Calculated properties

Q: What does r2SCAN give for Pb4SnSe3Te2 (I4mm, no. 107) (-1% equibiaxial strain in (001))?
A: The volume per atom is 31.0 A^3/atom.

Q: What does MS-PBEl give for AgInSn (F-43m, no. 216)?
A: The volume per atom is 24.5 A^3/atom.

Q: What does HSE06+D3(BJ) give for C4H6O4 (P21/c, no. 14)?
A: The volume per atom is 9.7 A^3/atom.
Measurements on it find a volume of 9.83 Å³/atom (200 K, diffraction).

Task: estimate the MACE-MPA-0 (machine-learned potential) result for ordered Ba2SiN2BrI0.5Cl0.5 (P1, no. 1).
Answer: volume per atom 28.8 A^3/atom